DFT results

| Compound | Space group | experiment | Theory | Remark | Result |
|---|---|---|---|---|---|
| C15 ZrCr2 | - | - | BEEF-vdW | - | elastic constant C33 247 GPa; elastic constant C44 58.4 GPa; elastic constant C66 58.4 GPa |
| lakargiite (CaZrO3) | - | - | r2SCAN | - | binding energy per atom relative to free atoms 6.85 eV atom⁻¹ |
| yttrium molybdenum oxide (Y2Mo4O15) | P21/c | volume 15.79 Å³/atom (293 K, diffraction) | RPBE | - | mean atomic volume 17.9 Å^3/atom |
| potassium zinc tin selenide (K2ZnSn2Se6) | P4/ncc | - | vdW-DF-cx | - | formation enthalpy -0.70 eV atom⁻¹ |
| β-Ga2Se3 | Cc | a = 6.661, b = 11.652, c = 6.649 Å (X-ray powder diffraction, on the paper's own axes) | RPBE | - | unit cell dimension a 6.950 Å; lattice constant b 12.310 Å; lattice parameter c 6.872 Å; angle between the a and c axes 108.29 deg |
| nickel tantalum oxide (NiTa2O6) | P42/mnm | - | LDA | - | formation enthalpy -2.64 eV atom⁻¹ |
| bcc V | - | bulk modulus 158 GPa | MS2 | - | bulk modulus K 196 GPa |
| ScAlO3 perovskite | - | - | r²SCAN+D4 | - | computed minimum vertical gap between the valence and conduction bands 5.39 eV |
| C40 VSi2 | P6422 | formation enthalpy -125.52 kJ/mol (298 K) | AM05 | - | formation enthalpy -0.65 eV atom⁻¹ |
| B1 MgS | - | - | optB86b-vdW | - | shear modulus of a randomly oriented polycrystal 55.5 GPa; E (polycrystalline average) 134 GPa; isotropic Poisson ratio ν 0.210; elastic constant C11 151 GPa; elastic constant C12 40.5 GPa; elastic constant C13 40.5 GPa |
| double perovskite Cs2NaFeCl6 | Fm-3m | volume 27.64 Å³/atom (300 K, diffraction) | MS2 | - | mean atomic volume 27.8 Å^3/atom |
| double perovskite Ba2NiWO6 | - | band gap 3.2 eV (powder, UV-visible diffuse reflectance) | PBE0 | - | computed minimum vertical gap between the valence and conduction bands 5.49 eV |
| Ni3TeO6 | R3 | optical gap 2.6 eV (roughly, the onset of strong interband transitions, at 4.2 and 300 K, from optical transmittance, on a single crystal) | PBE+U | - | computed bandgap 1.83 eV |
| monoclinic EuPO4 | - | - | HSE06+D3 | - | net magnetization 1.00 μB per atom |
| cerium ruthenium phosphide (CeRu4P12) | Im-3 | - | AM05 | - | mean atomic volume 15.0 Å^3/atom |
| pyrochlore Y2Ti2O7 | - | a = 10.089 Å (powder X-ray diffraction) | SCAN | - | unit cell dimension a 10.084 Å |
| AlB2-type MgB2 | - | formation enthalpy -51.5 kJ/mol (calorimetry) | r²SCANh | - | formation enthalpy -0.17 eV atom⁻¹ |
| MnPS3 | C2/m | band gap 3.0 eV | HSE06 | - | computed bandgap 3.19 eV |
| marcasite-type OsP2 | Pnnm | volume 14.45 Å³/atom (120 K, diffraction) | r²SCAN-L | - | mean atomic volume 15.0 Å^3/atom |
| crocoite (PbCrO4) | - | bulk modulus 57 GPa (powder, 295 K, X-ray diffraction in a diamond cell) | PBE+U | - | bulk modulus K 28 GPa |
| α-SrTa2O6 | - | - | vdW-DF3-opt2 | - | formation enthalpy -3.23 eV atom⁻¹ |
| sillenite-type Bi12GeO20 | - | shear modulus 34.95 GPa (cubic, single crystal, 295 K, Hill average of single-crystal constants, adiabatic, resonance), Young's modulus 82 GPa, Poisson's ratio 0.216 (cubic, single crystal, 295 K, Hill average of single-crystal constants, adiabatic, resonance), C11 128.48 GPa (single crystal), C12 30.5 GPa (point group 23, single crystal) | revTPSS | - | shear modulus of a randomly oriented polycrystal 33.8 GPa; E (polycrystalline average) 85.1 GPa; isotropic Poisson ratio ν 0.261; elastic constant C11 124 GPa; elastic constant C12 27.3 GPa; elastic constant C13 27.3 GPa |
| L21 Co2TiSi | - | a = 5.729 Å (powder X-ray diffraction) | vdW-DF3-opt2 | - | unit cell dimension a 5.714 Å |
| alpha-CoI2 | - | a = 3.96 Å | revPBE | it relaxed far from the starting structure | unit cell dimension a 4.103 Å; lattice parameter c 9.248 Å |